DFT results

AgNiP (Pnma) was studied in DFT (LDA), where its density of states N(E) averaged over approximately E_F ± 0.4 eV equals 0.443 states/eV per atom.
MnIrPt4Al2 (R-3m) was studied in DFT-PBEsol, where its computed E_g equals 0.00 eV.
Within DFT-r2SCAN, ordered Hf0.25Ti0.75Si (Pmmm) (-2.25% axial strain in the [001] direction) is found to have a cell volume per atom of 15.1 A^3/atom.
Within WC, ordered W0.5Mo0.5O3 (P2_1) (strained +3.38% in shear between [100] and [010]) is found to have a computed E_g (direct) of 1.078 eV.
B1 zirconium(III) nitride (+1.2% (001) biaxial strain) was studied in rSCAN, where its cell volume per atom equals 12.2 A^3/atom. In experiments on unstrained ZrN (Fm-3m), the volume is 11.99 Å³/atom (diffraction).
ordered Mg0.5Zn0.5Se (R-3m) (under 1 GPa) was studied in DFT-PBE, where its wavenumber of the lowest-lying optical phonon at the Brillouin zone centre (negative if imaginary) equals 47.85 cm⁻¹.
nickelous oxide (I-4m2) was studied in DFT-PBE (remark: not the ground state), where its density of states N(E) averaged over approximately E_F ± 0.4 eV equals 0.988 states/eV per atom and its maximum atom-resolved spin moment equals 1.149 μB. In experiments on NiO (Fm-3m), the ordered moment is 1.77 μB (for Ni).
Fe2Co3Pt3 (P-4m2) (-1.2% axial strain in the [001] direction) was studied in EAM (force field), where its energy difference ΔE with respect to the unstrained lattice equals 0.364 meV atom⁻¹ and its axial stress under uniaxial loading (tensile positive) equals -0.754 GPa.
Within RPBE, Sr2PbO4 (Pbam) is found to have a computed E_g of 1.20 eV. Experimentally, Sr2PbO4 (Pbam) has a band gap of 1.75 eV (orthorhombic Pbam, powder, 300 K, UV-Vis diffuse reflectance).
Within DFT-PBEsol, K2NiF4-type Sr2ZrO4 (under 12 GPa) is found to have a computed E_g of 3.23 eV.
Within DFT-PBEsol, CoCu (P3m1) is found to have a density of states N(E) averaged over approximately E_F ± 0.2 eV of 0.599 states/eV per atom, a mean Fermi velocity ⟨v_F⟩ of 4.286 10⁵ m/s, a spin polarization near E_F of -44.84 %, a maximum atom-resolved spin moment of 1.563 μB, an orientationally averaged unscreened plasma frequency of 6.327 eV and a ħω_p,ab of 6.730 eV.
ordered Sn0.5Ge0.5 (I-4m2) (+3.6% axial strain in the [110] direction) was studied in DFT-PBE, where its density of states N(E) averaged over approximately E_F ± 0.2 eV equals 0.478 states/eV per atom, its mean Fermi velocity ⟨v_F⟩ equals 12.01 10⁵ m/s and its axial stress under uniaxial loading (tensile positive) equals 2.883 GPa.
tungsten monophosphide (P-6m2) was studied in PET-OMat-S (machine-learned potential), where its modulus of rigidity (Hill average) equals 144.9 GPa, its Hill Young's modulus E_H equals 359.6 GPa, its elastic tensor component C11 equals 360.9 GPa, its elastic tensor component C12 equals 122.5 GPa, its elastic tensor component C13 equals 156.2 GPa and its elastic tensor component C33 equals 540.2 GPa.
CdTi4P4S (I4/mmm) (under 16 GPa) was studied in DFT-PBE, where its density of states N(E) averaged over approximately E_F ± 0.2 eV equals 0.574 states/eV per atom.
ZnO (P42/mnm) was studied in rigid-ion Morse (force field), where its modulus of rigidity (Hill average) equals 29.05 GPa, its Hill Young's modulus E_H equals 81.43 GPa, its elastic tensor component C11 equals 141.8 GPa, its elastic tensor component C12 equals 121.4 GPa, its elastic tensor component C13 equals 132.7 GPa and its elastic tensor component C33 equals 236.0 GPa. As measured, ZnO (P63mc) has a shear modulus of 44.2 GPa and a Young's modulus of 123 GPa.
ordered K0.5Na0.5H (P4/mmm) (strained +4.5% in shear between [110] and [001]) was studied in PET-OMat-S (machine-learned potential) (remark: without LO-TO splitting), where its highest optical phonon frequency at Γ equals 796 cm⁻¹.